Computed values

PET-OMat-S (machine-learned potential) predicts that ordered PtGe0.5Si0.5 (Pmn21) has a V/N of 16.1 Å^3/atom.

PBE+D3(BJ) gives CuSnO2 (P4mm) a V/N of 15.3 Å^3/atom.

r²SCAN predicts that Si2N2O (disilicon dinitride oxide) (Cmc21) has a V/N of 11.9 Å^3/atom. In the lab, Si2N2O (Cmc21) shows a volume of 11.70 Å³/atom (diffraction).

PET-MAD-S 1.6 (machine-learned potential) gives SrPtSi (P213) a V/N of 23.0 Å^3/atom.